Simulation summary

Calculations on Hf2Ni3Cu4 (C2/m) with DFT-r2SCAN yield a volume of 13.0 Å³ per atom.

With r2SCAN+U, we obtain for NaMn6(P3O10)(P2O7)2 (P2_1/m) a volume of 11.8 Å³ per atom. Experiment gives it a volume of 11.73 Å³/atom (293 K, diffraction).

Calculations on Sc6Co2Al (Immm) (spin polarisation off) with DFT-r2SCAN yield a volume of 19.6 Å³ per atom.

With DFT-r2SCAN, we obtain for SmCuP2 (I4/mmm) a volume of 17.6 Å³ per atom. In experiments on it, the volume is 17.90 Å³/atom (diffraction).

Calculations on Hf3Co8Ga (R3m) with DFT-r2SCAN yield a volume of 13.2 Å³ per atom.

With vdW-DF3-opt2, we obtain for La2PBr2 (P-3m1) a volume of 30.9 Å³ per atom.

With DFT-r2SCAN, we obtain for Ti2WO6 (P21/c) a volume of 10.6 Å³ per atom.

With DFT-r2SCAN, we obtain for Ti5CN4 (R-3m) a volume of 9.6 Å³ per atom.

Calculations on h-GaTe with r2SCAN+rVV10 yield a volume of 30.6 Å³ per atom. When GaTe (C2/m) is measured, the volume is 29.94 Å³/atom (diffraction).

With rev-vdW-DF2, we obtain for InSbS4 (P2/m) a volume of 22.9 Å³ per atom.

Calculations on Zr5C3As2 (R-3m) with DFT-PBEsol yield a volume of 15.3 Å³ per atom.

Calculations on PbZn16Ti7O32 (C2) with r2SCANh yield a volume of 10.9 Å³ per atom.

With r2SCAN+rVV10, we obtain for Tb6HgSe4 (C2/m) a volume of 26.0 Å³ per atom.

Calculations on Hf2InC MAX phase (P6_3/mmc) with r2SCAN+rVV10 yield a volume of 17.4 Å³ per atom.

With r2SCAN+rVV10, we obtain for Hf2Se (P6_3/mmc) a volume of 20.6 Å³ per atom.

With DFT-r2SCAN, we obtain for Co2CuGe2 (Pnma) a volume of 12.8 Å³ per atom.

Calculations on Ti8Rh7Al15 (Imm2) with DFT-r2SCAN yield a volume of 15.0 Å³ per atom.

With DFT-r2SCAN, we obtain for ZrFe2Si2 (I4/mmm) (spin polarisation off) a volume of 13.6 Å³ per atom.

With r2SCAN+rVV10, we obtain for BaLa2PtO5 (P4/mbm) a volume of 15.6 Å³ per atom. In experiments on BaLa2PtO5 (P4/mbm), the volume is 15.73 Å³/atom (diffraction).

Calculations on NiCo2S4 (Fd-3m) with r2SCAN+rVV10 yield a volume of 14.2 Å³ per atom.

With DFT-r2SCAN, we obtain for Ta5Al3C (P6_3/mcm) a volume of 15.4 Å³ per atom.

Calculations on Sc5Cu2Sb (I4/mcm) with DFT-PBEsol yield a volume of 19.8 Å³ per atom.

With DFT-r2SCAN, we obtain for Ga4SiS4 (Pa-3) a volume of 20.9 Å³ per atom.

With DFT (LDA), we obtain for Bi3Te4 (R-3m) a volume of 32.5 Å³ per atom.